{"formula": "tetragonal silicon disulfide", "sg": "I-42d", "case": "-1.6% biaxial strain in the (001) plane", "observed": "unstrained SiS2 (I-42d): volume = 21.34 Å³/atom (diffraction)", "xc": "PBE0-1/3", "volume per atom [Å3/atom]": 21.8}
{"formula": "Hf₆TeSe₃", "sg": "Amm2", "case": "+0.5% biaxial strain in the (001) plane", "xc": "r2SCAN+D3(BJ)", "remark": "without LO-TO splitting", "highest phonon wavenumber at q = 0 (without LO–TO splitting) [1/cm]": 206}